r²SCAN+rVV10 gives fcc Cu(100) grown on tetragonal Ca4As2O(001) (remark: this method failed a lab check: work of separation) a work of separation of 1.28 J/m². a dielectric-dependent hybrid + SOC gives the β-In0.5Al0.5GaO3/β-Al0.5In0.25Ga1.25O3 heterojunction, pseudomorphic on β-Ga2O3(001) (remark: this method failed a lab check: barrier for holes) a hole barrier from the first layer into the second of 0.138 eV. r²SCAN+rVV10 with HSE06 band edges predicts that hexagonal CdS(0001)A covered by face-centered cubic Pt(111) (remark: this method failed a lab check: a barrier's change between two metals on one substrate) has an electron barrier of 1.25 eV and a hole barrier of 0.942 eV. When Pt on CdS is measured, the Schottky barrier for electrons is 1.1 eV (300 K, n-type; average where reported values spread). r²SCAN+rVV10 gives face-centered cubic Ag(100) grown on C-type Dy2O3(110) a shortest distance across of 2.38 Å and an interface dipole of 1.63 eV. r²SCAN+rVV10 with HSE06 band edges gives hexagonal PrBr3(10-10) grown on rhombohedral RbTmS2(10-14) (remark: 4f levels left out) a valence offset (film less substrate) of -1.23 eV and a conduction offset (film less substrate) of -0.104 eV. r²SCAN+rVV10 predicts that cubic Nb3Pt(110) grown on rhombohedral RbYS2(10-14) has a shortest distance across of 2.50 Å and an interface dipole of 1.13 eV. r2SCAN predicts that CdGaON in Pca21 has an energy of formation of -0.93 eV/atom. r²SCAN+rVV10 gives B3 BeTe(110) grown on tetragonal InGaP2(112) [zincblende (110)] a work of separation of 1.52 J/m², a shortest distance across of 2.13 Å and an interface dipole of -0.0116 eV. r²SCAN+rVV10 gives trigonal ZrS2(0001) grown on tetragonal NaMgAs(001) a work of separation of 0.546 J/m², a shortest distance across of 2.85 Å and an interface dipole of 2.50 eV. r²SCAN+rVV10 gives Fm-3m CaF2(111) on R-3m Ba3As2O8(0001) a work of separation of 0.273 J/m², a shortest distance across of 2.74 Å and an interface dipole of 0.291 eV. r2SCAN gives intermetallic MnCoNiSn in P4/nmm a largest atomic moment of 3.66 μB, a magnetisation of 1.15 T, a size of the spin polarisation at Fermi level of 15 % and a lead of parallel spins over the best other order of 56 meV per magnetic atom. In experiments on MnCoNiSn (F-43m), the saturation moment per atom is 1.2 μB (5 K, magnetisation isotherm to 50 kOe). HSE06 + SOC gives the Al0.5625Ga0.4375As0.4375Sb0.5625/In0.1875Al0.0625Ga0.75As0.5Sb0.5 heterojunction, pseudomorphic on InP(001) an electron barrier from the first layer into the second of -0.579 eV, a hole barrier from the first layer into the second of -0.217 eV, a calculated first layer's gap of 1.45 eV and a calculated second layer's gap of 0.653 eV. r²SCAN+rVV10 predicts that tetragonal Ca2ZnN2(001) grown on cubic MgS(100), fit 2 has a work of separation of 0.540 J/m², a shortest distance across of 2.08 Å and an interface dipole of -1.05 eV. r²SCAN+rVV10 gives cubic CsF(100) grown on SiO2(101) [P41212], fit 3 a shortest distance across of 1.60 Å and an interface dipole of -3.48 eV. r2SCAN predicts that a Na/GaAs(001) Schottky junction has an interface energy of -0.542 J/m². r²SCAN+rVV10 with HSE06 band edges gives cubic PbTiO3(100) grown on orthorhombic PtGeSe(010) a valence offset (film less substrate) of -0.486 eV and a conduction offset (film less substrate) of 1.32 eV.